DFT results

DFT (PBEsol) run on CsLiHgF6 (P312) finished: V/N = 18.6 Å³/atom
MACE-MPA-0 (machine-learned potential) run on Ti2Zn2C (R-3m) finished: V/N = 14.4 Å³/atom
DFT (PBEsol) run on CdHg2Zn2Se5 (R3m), +2.4% biaxial strain parallel to (0001) finished: V/N = 26.8 Å³/atom
r2SCAN meta-GGA run on Pb4CdS3Se2 (I4mm), +0.75% biaxial strain parallel to (110) finished: V/N = 27.0 Å³/atom
r2SCAN meta-GGA run on Fe2Co3Ni (P4mm) finished: V/N = 11.1 Å³/atom
MACE-MPA-0 (machine-learned potential) run on MgAu3B (Pm-3m) finished: V/N = 16.6 Å³/atom
DFT (PBEsol) run on PtCu (P63/mmc) finished: V/N = 13.4 Å³/atom
SevenNet-l3i5 (machine-learned potential) run on tungsten tetraboride (P63/mmc) finished: V/N = 8.5 Å³/atom
r2SCAN+D4 run on Cs2Cd2F4BrCl (I4mm) finished: V/N = 25.7 Å³/atom
DFT (PBEsol) run on Zn4SSe3 (I-42m), +1% uniaxial strain along [001] finished: V/N = 21.6 Å³/atom
SevenNet-0 (machine-learned potential) run on Ga4PAs2Sb (I-4), uniaxial strain ∥ [110]: -2% finished: V/N = 24.0 Å³/atom
r2SCAN meta-GGA run on BaPdZn2 (R-3m), +1.2% biaxial strain parallel to (0001) finished: V/N = 24.5 Å³/atom
r2SCAN meta-GGA run on Lu4PAsBi2 (P2/m) finished: V/N = 25.5 Å³/atom
DFT (PBEsol) run on Li3SbTe4 (I-42m) finished: V/N = 31.2 Å³/atom
OFR2 run on Zr6NiGa2 (P-62m), at 2 gigapascals finished: V/N = 19.2 Å³/atom
DFT-LDA run on chalcopyrite CuInSe2 (I-42d) finished: V/N = 23.2 Å³/atom; vs measured: volume 24.26 Å³/atom (diffraction)
MACE-MPA-0 (machine-learned potential) run on Sc2ZnSnO6 (R3) finished: V/N = 12.0 Å³/atom
DFT-LDA run on CuAsS (Pmn21) finished: V/N = 16.3 Å³/atom; vs measured: CuAsS (Pnma): volume 19.35 Å³/atom (298 K, diffraction)
DFT (PBEsol) run on γ-germanium nitride (Fd-3m), uniaxial strain ∥ [111]: -1.5% finished: V/N = 9.9 Å³/atom
HSE06 hybrid DFT run on barium metaplumbate (R-3) finished: V/N = 17.3 Å³/atom; vs measured: BaPbO3 (C2/m): volume 15.47 Å³/atom (diffraction)
r2SCAN meta-GGA run on ZrLiSi (P-6m2) finished: V/N = 16.1 Å³/atom
r2SCAN meta-GGA run on In8SnPb (C2/m), -1.6% biaxial strain parallel to (010) finished: V/N = 26.7 Å³/atom
PET-OMat-S (machine-learned potential) run on AgAl3 (P4/nmm) finished: V/N = 16.7 Å³/atom
MACE-MPA-0 (machine-learned potential) run on BaPd2Zn2 (Fmmm) finished: V/N = 22.0 Å³/atom